formula	space group	system	method	remark	result	lab value
hexagonal Pt₂Si₃	P6₃/mmc, no. 194	(112̄0)-oriented surface, 3.9 Å thick	DFT (PBE)	-	work function 4.90 eV	-
orthorhombic GaAlAs₂	Pmn2₁, no. 31	(110)-oriented surface, 3.6 Å thick	DFT-LDA	-	calculated band gap 0.29 eV	-
c-Si	-	(001)-oriented surface, 8.2 Å layer with hydrogen surface passivation	DFT (PBEsol)	-	calculated band gap 1.38 eV	bulk Si (cubic, Fd-3m): band gap = 1.12 eV (298 K)
orthorhombic NiSi	Pnma, no. 62	(100)-oriented surface, 7.7 Å thick	DFT (PBE)	-	mean distance to the nearest neighbour 2.284 Å; distance between the film's outermost nuclei 6.746 Å; shortest distance between two atoms 2.249 Å	-
orthorhombic TiNbB₂	Pmn2₁, no. 31	(100)-oriented surface, 9.3 Å thick	DFT (PBEsol)	-	density of states within about 0.2 eV of the Fermi level 0.541 states/eV per atom	-
tetragonal NiCuAl₂	P4/mmm, no. 123	-	PET-OMat-S (machine-learned potential)	-	shear modulus (Hill average) 55.80 GPa; Young's modulus (Hill average) 147.4 GPa; elastic constant C11 170.0 GPa; elastic constant C12 123.2 GPa; elastic constant C13 121.0 GPa; elastic constant C33 163.5 GPa	-
orthorhombic BaCa₃Zn₂N₄	Amm2, no. 38	C-on-N substitution (site 2 of 4), 1 in every 12 substituted	PW91	doubtful: it includes the strain energy of another functional's geometry	substitution energy 3.20 eV	-
B27 TiSi	-	(010)-oriented surface, 7.3 Å thick	DFT (PBE)	-	surface energy 1.91 J/m2	-
InGaBi₂	-	film, in (001) orientation,, thickness ≈ 15 Å, As substituted for the outermost Bi	DFT (PBE)	-	mean distance to the nearest neighbour 2.932 Å; height between the outermost atoms 12.68 Å; distance from a replaced site to the nearest atom of the rest of the film 2.767 Å	-
Nb2W2S5Se3	P3m1	-	PBE+D3(BJ)	-	lattice constant a 3.270 Å; lattice constant c 24.55 Å	-
Sn3GeTe3Se	R3m	-	WC	doubtful: it includes the strain energy of another functional's geometry	energy of mixing from Sn3GeTe4 and Sn3GeSe4 in the R3m structure 10.50 meV/atom	-
monoclinic Y₂LaScSi₄O₁₄	C2, no. 5	-	PBE0	-	calculated band gap 7.40 eV	-
orthorhombic GaAl₂P₃	Imm2, no. 44	-	PET-OMat-S (machine-learned potential)	-	volume 20.9 Å³/atom	-
alpha-cristobalite SiO2	P41212	-	r2SCANh	-	calculated band gap 7.04 eV	SiO2 (phase not stated): band gap = 9.0 eV (indirect)
tetragonal MoSi₂	-	neutral Si vacancy, 27 atoms per supercell	DFT (PBEsol)	-	density of states within about 0.4 eV of the Fermi level 0.374 states/eV per atom	-
P2TaNbO8	Immm	-	MACE-MPA-0+D3(BJ) (machine-learned potential)	-	formation energy -2.06 eV/atom	-
hexagonal ZrNiAl	P6̄2m, no. 189	-	SevenNet-0 (machine-learned potential)	-	volume 16.1 Å³/atom	-
hexagonal NbMo₂CrN₄	P6̄m2, no. 187	Mn-on-Cr substitution, 1 in every 4 substituted	DFT (PBE)	doubtful	density of states within about 0.4 eV of the Fermi level 0.528 states/eV per atom	-
half-Heusler NiMnSb	F-43m	-	DFT (PBE)	-	volume 17.2 Å³/atom	volume = 17.16 Å³/atom (diffraction)
tetragonal Ba₂TiRuO₆	P4/mmm, no. 123	-	r2SCAN+rVV10	doubtful	formation energy -2.84 eV/atom	-
monoclinic Ge₅SSe₂Te₂	Cm, no. 8	-	DFT-LDA	doubtful: so small a gap may close between the k-points	calculated band gap 0.02 eV	-
monoclinic SnPbGe₂Si₁₆	Pm, no. 6	-	DFT (PBE)	-	energy of mixing from SnGeSi8 and PbGeSi8 in the R3m structure 0.320 meV/atom	-
BaTiO3	Pm	neutral Li interstitial, 30-atom cell, from the pure elements	DFT (PBE)	doubtful: it includes the strain energy of another functional's geometry	formation energy 1.10 eV	-
tetragonal SrAg₂AlSb	I4mm, no. 107	(100)-oriented surface, 6.7 Å thick	DFT (PBE)	-	work function 3.16 eV	-
SrBiSbO6	P312	-	DFT (PBEsol)	-	density 6.209 g/cm³; mean distance to the nearest neighbour 2.083 Å; lattice constant a 5.445 Å; lattice constant c 5.357 Å; mean distance from Bi to its 6 nearest neighbours 2.118 Å; mean distance from Sb to its 6 nearest neighbours 2.011 Å	-
pyrite-type CdS₂	-	Cl-on-S substitution, doped with 6.25% chlorine	DFT (PBE)	doubtful	net spin moment of the cell 0.999 μB	-
orthorhombic TaWMo₂	Cmm2, no. 35	Ti-on-Ta substitution, doped with 25% titanium	DFT (PBE)	-	lattice constant a 3.185 Å; lattice constant b 4.558 Å; lattice constant c 8.979 Å; mean distance from the doped site to its 8 nearest neighbours 2.785 Å; change in volume per atom -0.689 %	-
trigonal CoNi₂Al₃	P3̄m1, no. 164	(101̄0)-oriented surface, 17.5 Å thick	DFT (PBEsol)	-	work function 4.48 eV	-
GaAl4AsSb4	P1	-	PET-OMat-S+D3(BJ) (machine-learned potential)	-	lowest optical phonon at the zone centre (negative if imaginary) 48.83 cm⁻¹	-
3R-TaSe₂	-	2D sheet, number of layers: 1	r2SCAN+rVV10	-	density of states within about 0.2 eV of the Fermi level 0.767 states/eV per atom	-
tetragonal InGaTe₂	P4/mmm, no. 123	neutral Ga-on-Te antisite (next to 4 Ga and 2 In), 32 atoms per supercell	r2SCAN meta-GGA	-	density of states within about 0.4 eV of the Fermi level 0.351 states/eV per atom	-
InGaAlAs₃	-	film, in (112̄0) orientation,, approximately 8 Å thick, indexed in the ordered unit cell, with Sb on the outermost As sites	PBE+D3	-	ionization energy 4.94 eV	-